β-silicon nitride / DFT (r2SCAN) / formation energy from the elements: -1.28 eV atom⁻¹; vs expt.: formation enthalpy = -828 kJ/mol, or -1.226 eV/atom (powder, 298.15 K, fluorine combustion calorimetry)
Y₅Si₃H [P6₃/mcm, hexagonal] / DFT (r2SCAN) / formation energy from the elements: -0.80 eV atom⁻¹
Ir₂Ru [P3̄m1, trigonal] / DFT (r2SCAN) / formation energy from the elements: -0.02 eV atom⁻¹
Ni₁₂CaGe₃As₄ [P6̄, hexagonal] / DFT-PBEsol / formation energy from the elements: -0.38 eV atom⁻¹